DFT results

Calculations on RhPtW (space group P4/nmm, #129) with GAM yield an atomic volume of 15.3 Å³/atom.
When TaLuO4 (P2/c) is measured, the volume is 11.92 Å³/atom (diffraction). With PET-OMAD-S (machine-learned potential), we obtain for M'-TaLuO₄ an atomic volume of 12.5 Å³/atom.
With PBEsol, we obtain for Al₂Y₄O (space group I4/mmm, #139) an atomic volume of 23.3 Å³/atom.
Calculations on CoW₂Mo (space group Ama2, #40) with HSE12s (remark: doubtful) yield an atomic volume of 15.0 Å³/atom.
With PBEsol, we obtain for ZrTa2Mo6 (space group P-31m) an atomic volume of 16.3 Å³/atom.
With LDA, we obtain for AlPd₂Mg₂ (space group Immm, #71) an atomic volume of 16.7 Å³/atom.
Calculations on LaAg2Al3 (space group P6/mmm) with PBEsol yield an atomic volume of 19.4 Å³/atom.
With SCAN, we obtain for RuIrNiAl3 (space group P3m1) an atomic volume of 12.6 Å³/atom.
With BEEF-vdW, we obtain for HgAu₂SiSSe₃ (space group Cm, #8) an atomic volume of 27.5 Å³/atom.
Experiment gives MoP (P-6m2) a volume of 14.35 Å³/atom (diffraction). Calculations on MoP (space group P6̄m2, #187) with r2SCAN yield an atomic volume of 14.4 Å³/atom.
Calculations on ZnMg₅S₂Se₂Te₂ (space group P1, #1) with PBEsol yield an atomic volume of 26.2 Å³/atom.
With HSE06, we obtain for In2Ga4NP4As (space group P1) an atomic volume of 20.6 Å³/atom.